CdSbO₂F [P2₁/m] (under biaxial strain of +1% in the (100) plane) was studied in SevenNet-l3i5+D3(BJ) (machine-learned potential), where its V/N equals 15.7 Å³/atom.

GdSc₅TeO₁₂ [P1] was studied in DFT-PBEsol, where its V/N equals 11.7 Å³/atom.

Within SevenNet-0 (machine-learned potential), Cd₃Mg₃S₅Te [P3m1] is found to have a V/N of 26.1 Å³/atom.

Within HSEsol, MoRu₂Ni intermetallic [P6̄m2] (P = 3 GPa) is found to have a V/N of 12.8 Å³/atom.

hafnium zirconium oxide (HfZr₂O) [Cmmm] was studied in AM05, where its V/N equals 17.0 Å³/atom.

Within DFT-HSE06, Ta₃Nb₃Mo₂WMn₃ [Imm2] is found to have a V/N of 15.4 Å³/atom.

hcp Li was studied in DFT-PBEsol, where its V/N equals 20.1 Å³/atom. In the lab, it shows a volume of 21.34 Å³/atom (78 K, diffraction).

Within DFT (LDA), CsRbTeF₆ [P3] (under biaxial strain of -0.5% in the (0001) plane) is found to have a V/N of 17.3 Å³/atom.

B₃As₂Sb [P3m1] was studied in DFT-PBEsol, where its V/N equals 15.0 Å³/atom.

Within DFT-r2SCAN, Hf3ZrO8 [P-43m] is found to have a V/N of 11.0 Å³/atom.

Within DFT-r2SCAN, Ba4MgIn [P4/mmm] is found to have a V/N of 49.2 Å³/atom.

Within SevenNet-l3i5 (machine-learned potential), BaEu4Li [P4/mmm] is found to have a V/N of 44.6 Å³/atom.

RbBiSTe [R3m] was studied in DFT-r2SCAN, where its V/N equals 33.7 Å³/atom.

barium silver tin sulfide (BaAg₂SnS₄) [I222] was studied in OFR2, where its V/N equals 24.5 Å³/atom. Experiment gives it a volume of 24.78 Å³/atom (diffraction).

HfSn₂GeO₈ [Cmm2] was studied in SevenNet-l3i5 (machine-learned potential), where its V/N equals 11.9 Å³/atom.

Cu₅In intermetallic [P6̄m2] was studied in DFT (LDA), where its V/N equals 12.8 Å³/atom.